Calculations on rhombohedral GeBiSbS4 (space group No. 160) with rev-vdW-DF2 yield a calculated band gap of 0.21 eV.

Calculations on tetragonal Zn3MgS4 (space group No. 121) with DFT (PBEsol) yield a calculated band gap of 2.33 eV. Experiment gives Zn0.75Mg0.25S (alloy, P63mc) a band gap of 3.95 eV (film, 300 K, optical transmission).

With rev-vdW-DF2, we obtain for germanium-IV (-3% (111) biaxial strain) a volume of 21.6 Å³/atom. As measured, unstrained Ge (Fd-3m) has a volume of 22.64 Å³/atom (298 K, diffraction).

With rev-vdW-DF2, we obtain for Cu3GeO4 (space group Cm) a density of states within about 0.2 eV of the Fermi level of 0.523 states/eV per atom.

With DFT (PBE), we obtain for rhombohedral AgAl (space group No. 166) a density of states within about 0.2 eV of the Fermi level of 0.322 states/eV per atom and a mean Fermi velocity of 10.06 10⁵ m/s.

With DFT (PBE), we obtain for trigonal PdNi (space group No. 164) (uniaxially strained by -1% along [11-20]) a lattice constant c of 12.87 Å, a density of 10.33 g/cm³, a mean distance to the nearest neighbour of 2.551 Å, a shortest distance from Pd to its first shell of neighbours of 2.632 Å, a longest distance from Pd to its first shell of neighbours of 2.840 Å and a mean transverse strain of 0.326 %.

Calculations on L12 In3Y with DFT-LDA yield a volume of 22.9 Å³/atom. Measurements on it find a volume of 24.33 Å³/atom (diffraction).

Calculations on orthorhombic InPd2As (space group No. 31) with PET-OMat-S (machine-learned potential) yield a lowest optical phonon at the zone centre (negative if imaginary) of 74.72 cm⁻¹.